{"formula": "MgZnGa2", "sg": "P4/mmm", "xc": "r2SCAN meta-GGA", "300 K resistivity of 8-nm-wide square nanowires calculated with the r²SCAN functional [uOhm cm]": 15.7}
{"formula": "Sn3TiBa4O12", "sg": "P4/mmm", "xc": "r2SCAN meta-GGA", "magnetic moment [μB/atom]": 0.00}
{"formula": "ordered MgSe0.2S0.8", "sg": "R-3m", "xc": "HSE06 hybrid DFT", "theoretical E_g [eV]": 2.94}
{"formula": "(001)-oriented FeCaO2 surface", "sg": "P-421m", "xc": "r2SCAN meta-GGA", "surface energy per unit area [J/m^2]": 1.10}
{"formula": "AgPtRb", "sg": "Pc", "xc": "r2SCAN meta-GGA", "formation energy [eV atom⁻¹]": -0.09}
{"formula": "(110)-oriented AlTl2Ca7O2 surface", "sg": "Cmmm", "xc": "r2SCAN+rVV10", "surface energy per unit area [J/m^2]": 0.96}
{"formula": "MgCdGe2P4", "sg": "I-4", "xc": "HSEsol", "remark": "without LO-TO splitting", "highest-frequency Γ mode without LO–TO splitting [cm⁻¹]": 402}
{"formula": "Li2C2", "sg": "Immm", "observed": "volume = 11.99 Å³/atom (diffraction)", "xc": "r2SCAN+rVV10", "cell volume per atom [Å³ per atom]": 11.5}
{"formula": "Ga4CdBaO8", "sg": "Imm2", "xc": "HSEsol", "theoretical smallest direct gap [eV]": 4.13, "theoretical E_g (with SOC) [eV]": 4.08, "mass density [g/cc]": 5.84, "energy above the convex hull of competing phases [meV atom⁻¹]": 30}
{"formula": "CrV5", "sg": "Cmmm", "xc": "r2SCAN meta-GGA", "magnetic moment [μB/atom]": 0.20}
{"formula": "ordered Mg0.2Zn0.8Te", "sg": "I-4", "case": "temperature: 300", "xc": "HSE06 hybrid DFT", "component of the lattice thermal conductivity tensor along c at 300 K (DFT-HSE06, BTE) [W/m·K]": 14.08}
{"formula": "Ti2ON2", "sg": "P1", "xc": "r2SCAN meta-GGA", "theoretical E_g [eV]": 1.34}
{"formula": "Sr3Sb4O12", "sg": "Im-3m", "xc": "r2SCAN meta-GGA", "magnetic moment [μB/atom]": 0.00}
{"formula": "Pb2Ni2NbSc", "sg": "R3m", "xc": "perturbation theory (r2SCAN)", "ion-clamped dielectric constant passed to AMSET": 22.9}
{"formula": "Co2Nd3B2N3", "sg": "I4/mmm", "xc": "r2SCAN meta-GGA", "bulk modulus B_0 [GPa]": 179}
{"formula": "Ti8C4N3", "sg": "C2/m", "xc": "DFT (PBEsol)", "mass density [g/cc]": 5.12, "energy above the convex hull of competing phases [meV atom⁻¹]": 30, "density of states at the Fermi level [per eV per atom]": 0.31}